{"formula": "chalcopyrite ZnGeSb2", "sg": "I-42d", "xc": "r2SCAN", "lattice constant a [Å]": 6.118, "lattice constant c [Å]": 12.17, "density [g/cm³]": 5.565, "mean distance to the nearest neighbour [Å]": 2.637, "mean distance from Ge to its 4 nearest neighbours [Å]": 2.659}
{"formula": "Ca2Cu3Si", "sg": "R-3m", "xc": "vdW-DF2", "formation energy [eV per atom]": -0.27}
{"formula": "Ba2Ag2SnAs", "sg": "P-6m2", "xc": "PBEsol", "resistivity at 300 K [μΩ cm]": 64.6}
{"formula": "rhombohedral Al4C3", "sg": "R-3m", "case": "-0.75% biaxial strain in the (11-20) plane", "xc": "PBEsol", "volume [Å³ per atom]": 11.3, "experimental value": "unstrained Al4C3 (R-3m): volume 11.42 Å³/atom (diffraction)"}
{"formula": "Ge2NiF6", "sg": "P-3", "xc": "LDA", "largest spin moment on one atom [μB]": 1.619}
{"formula": "Na2HfAs2", "sg": "P-3m1", "xc": "M06-SX", "calculated band gap [eV]": 0.56}
{"formula": "Sr5LaMg2Ag4", "sg": "I4/mmm", "xc": "PBEsol", "formation energy [eV per atom]": -0.16}
{"formula": "Cs2AlVTe4", "sg": "C2", "xc": "PBEsol", "net magnetic moment [μB per atom]": 0.25}